First-principles data

We ran GW (G₀W₀@r2SCAN) on PbTa2O6 in C2/m and found that its theoretical minimum direct band gap is 5.246 eV. We ran r²SCAN on HfTi2C3 in P3m1 and found that its ΔE_f is -0.39 eV atom⁻¹. We ran r²SCAN on SrOs2O6 in P-31m (remark: doubtful: differences from other cells or methods may come from unequal k-meshes, smearings or other settings; without LO-TO splitting) and found that its ω_max(Γ) is 671 1/cm. We ran PBEsol+DMFT on HfNb2Au in P4/mmm and found that its max. long-lived d moment (PM state) is 0.131 Bohr magnetons, its max. d-shell μ_inst is 1.762 Bohr magnetons and its quasiparticle mass enhancement 1/Z is 1.103. We ran PBEsol on HfZr2N3 in P-6m2 and found that its ΔE_f is -1.88 eV atom⁻¹. When ordered MgSe0.5Te0.5 in P4/mmm is calculated with PBEsol (remark: without LO-TO splitting), the ω_max(Γ) is 247 1/cm. We ran PET-MAD-S 1.6 (machine-learned potential) on WIr2In in P4/mmm and found that its atomic volume is 16.0 Å^3/atom. We ran HSE06 on GaAsS4 in I-4 (on the lattice of InAsS4) and found that its theoretical band gap is 3.11 eV. We ran LAK on Ga3AlP2N2 in Pmm2 (remark: doubtful: it includes the strain energy of another functional's geometry) and found that its Ga3AlN4–Ga3AlP4 mixing energy (Pmm2 endmembers as reference) is 272.4 meV per atom. We ran EAM (force field) on NiAgPb4 in P4/mmm and found that its atomic volume is 27.5 Å^3/atom. Experimentally, GeO2 (P42/mnm) has a volume of 9.22 Å³/atom (diffraction). When rutile GeO2 is calculated with SOGGA11, the atomic volume is 9.5 Å^3/atom. When CaBi in P63/mmc is calculated with HSE06, the atomic volume is 34.8 Å^3/atom. When ordered Si0.25Ge0.75N in Pm is calculated with PET-OMat-S (machine-learned potential), the atomic volume is 14.4 Å^3/atom. We ran LDA on ScPS in P4/nmm (on the lattice of ScAsS) (remark: without LO-TO splitting) and found that its ω_max(Γ) is 274 1/cm. When YScSb2 in R-3m is calculated with SCAN+rVV10, the atomic volume is 27.2 Å^3/atom. When In2Ga4NP4As in P1 is calculated with r²SCAN, the theoretical band gap is 0.62 eV. As measured, MoP2 (C2/m) has c = 7.472 Å (X-ray diffraction, on the paper's own axes). We ran r²SCAN on MoP2 in C2/m (at 3 GPa) and found that its a-axis length is 8.438 Å, its b is 3.148 Å, its cell length c is 7.461 Å, its theoretical density is 6.065 g cm⁻³, its mean distance to the closest neighbouring atom is 2.380 Å and its shortest bond length from P to its first coordination sphere is 2.185 Å. When NiAl4Sn in P4/mmm is calculated with LAK, the density of states N(E) averaged over approximately E_F ± 0.2 eV is 0.308 states/eV per atom. When KGeP in R3m is calculated with r2SCAN50, the theoretical band gap is 3.38 eV. When Ta3Mo in Immm (on the lattice of Zr3Mo) is calculated with HSE06, the frequency of the lowest Γ-point optical mode (negative values denote imaginary frequencies) is 81.19 1/cm. We ran PET-MAD-S 1.6 (machine-learned potential) on HfZr2Co3Zn3In3 in Imm2 (+0.5% biaxial strain in the (001) plane) and found that its frequency of the lowest Γ-point optical mode (negative values denote imaginary frequencies) is 51.52 1/cm. When ZrPd3 in I4/mmm is calculated with AM05, the density of states N(E) averaged over approximately E_F ± 0.2 eV is 0.388 states/eV per atom and the average v_F is 4.746 10⁵ m/s. We ran LDA on Ti6N in P-31m ((0001)-plane biaxial strain: +1.5%) and found that its density of states N(E) averaged over approximately E_F ± 0.2 eV is 0.957 states/eV per atom. We ran optB86b-vdW on TiRu3C in Pm-3m and found that its ΔE_f is -0.24 eV atom⁻¹.